| Formula | Symmetry | Case | Theory | Remark | Result | experimental value |
|---|---|---|---|---|---|---|
| Ta3SiGe4 | P-43m | - | GGA-PBEsol | - | volume 24 Å^3/atom | - |
| Ni8CoPt3 | Pmmm | same cell size and shape as Fe3CoNi8 | GGA-PBEsol | - | DOS within ~0.4 eV of EF 1.357 states/eV per atom; spin polarization near EF -43.70 %; max. atomic spin moment ms 1.636 μB | - |
| TaNbO4 | Pmn21 | - | GGA-PBEsol | - | DOS within ~0.4 eV of EF 0.412 states/eV per atom | - |
| MoW2O9 | Cmmm | - | PET-OMAD-S (machine-learned potential) | - | shear modulus (VRH average) 108.0 GPa; VRH-averaged elastic modulus E 268.3 GPa | - |
| NbN | I41md | - | r²SCAN | - | volume 11 Å^3/atom | NbN (Fm-3m): volume 10.50 Å³/atom (diffraction) |
| Mn5Cr3O12 | R-3 | - | r²SCAN | - | max. atomic spin moment ms 4.650 μB | - |
| ordered Ge0.75Sn0.25 | P-3m1 | +1.6% (0001) biaxial strain | GFN1-xTB (tight binding) | - | E(ε) − E(0) 3.900 meV/atom; half-trace of the in-plane stress tensor (compression negative) 1.542 GPa | - |
| ordered NiGe0.5Si0.5 | P21/m | 4 GPa | RPBE | - | volume 13 Å^3/atom | - |
| Ni4Pt2FeMn | Pmmm | - | LDA | - | E_f -0.1 eV atom⁻¹ | - |
| Li2MnN2 | P-3m1 | +1.5% uniaxial strain along [1-100] | r²SCAN | without LO-TO splitting | ω_max(Γ) 681 cm^-1 | - |
| LaPdFeGe2 | F222 | - | GGA-PBE | - | DOS within ~0.4 eV of EF 0.738 states/eV per atom; max. atomic spin moment ms 2.163 μB | - |
| SnSi3C2Ge2 | Pmm2 | biaxially strained by +2.4% in the (001) plane, cell otherwise fixed | rSCAN | - | DOS within ~0.2 eV of EF 0.254 states/eV per atom | - |
| W3Ta | Fm-3m | - | GGA-PBE | - | E_f -0.1 eV atom⁻¹ | - |
| Ti2SrBaO6 | I4mm | +1% (100) biaxial strain | GGA-PBEsol | - | cell length c 8.044 Å; density 5.533 g/cm³; average nearest-neighbor distance 2.079 Å; minimum distance from Ti to its nearest neighbors 1.852 Å; distance from Ti to its farthest first-shell neighbor 2.171 Å; relative change in the (100) interplanar spacing -0.569 % | - |
| Sn3As2 | Pn-3m | 0.5 GPa | GGA-PBEsol | doubtful: the k-mesh, or the interpolation on it, may be too coarse | DOS within ~0.2 eV of EF 0.280 states/eV per atom | - |
| Ta2NbBiO10 | Amm2 | - | r²SCAN+D3(BJ) | doubtful: it includes the strain energy of another functional's geometry | E_f -2.3 eV atom⁻¹ | - |
| Ba2ZrTiO6 | Pmm2 | - | r²SCAN+D3(BJ)-ATM | - | volume 14 Å^3/atom | - |
| FeCo | Pm-3m | - | LAK | - | magnetization M 2.4 μB/atom | saturation moment per atom 2.35 μB (CuZn type, 0 K, ordered state) |
| WSeTe | P-6m2 | - | SevenNet-l3i5+D3(BJ) (machine-learned potential) | - | C44 8.66 GPa | - |
| B2 PdAl | Pm-3m | +0.8% [110] uniaxial strain | PET-OMAD-S (machine-learned potential) | - | volume 14 Å^3/atom | - |
| Co7Ru | Amm2 | uniaxial [010] strain of +2%, laterally clamped | GGA-PBE | doubtful | E(ε) − E(0) 4.822 meV/atom | - |
| sulvanite-type Cu3TaS4 | P-43m | - | r²SCAN+D3(BJ)-ATM | - | static dielectric constant ε0 6 | - |
| BiHfSrKO6 | F-43m | biaxially strained by +2.25% in the (001) plane, cell otherwise fixed | vdW-DF-cx | - | E(ε) − E(0) 15.32 meV/atom; half-trace of the in-plane stress tensor (compression negative) 7.109 GPa | - |
| Au3Li | I4/mmm | - | r²SCAN | - | DOS within ~0.2 eV of EF 0.220 states/eV per atom; average Fermi velocity 11.42 10⁵ m/s | - |
| ordered W0.5Mo0.5Si2 | C2/m | -3% [001] uniaxial strain | GGA-PBEsol | - | a-axis lattice constant 8.445 Å; cell parameter along the b axis 3.225 Å; cell length c 6.204 Å; density 8.287 g/cm³; average nearest-neighbor distance 2.585 Å; minimum distance from Mo to its nearest neighbors 2.584 Å | - |
| Mo2W5C7 | Cm | +3.6% [001] uniaxial strain | GGA-PBE | - | volume 11 Å^3/atom | - |
| MoTaSeTe3 | - | 2D sheet | r²SCAN | - | DOS within ~0.2 eV of EF 0.627 states/eV per atom | - |
| rocksalt SrTe | - | - | PET-OMat-S (machine-learned potential) | - | B0 34 GPa | bulk modulus 40 GPa |
| Al2PAs | R3m | - | GGA-PBEsol | - | C13 42.16 GPa; C33 153.4 GPa; C44 37.42 GPa; Hill-averaged Poisson ratio 0.272; theoretical Vickers hardness (Hv, empirical model) 6.419 GPa; vL (polycrystal) 6.660 km s⁻¹ | - |
| GaInZnTe4 | C2 | +3% (001) biaxial strain | HSE06@PBE | - | calculated energy band gap 1.3 eV | - |
| PaCl4 | I41/amd | same cell size and shape as PaBr4 | MACE-MPA-0 (machine-learned potential) | - | wavenumber of the lowest-lying optical phonon at the Brillouin zone centre (negative if imaginary) 10.23 cm^-1 | - |
| NaCl-type BaSe | - | 0.5 GPa | r²SCAN | - | shear modulus (VRH average) 23.76 GPa; VRH-averaged elastic modulus E 59.76 GPa; C11 95.01 GPa; C12 14.11 GPa; C44 16.39 GPa | - |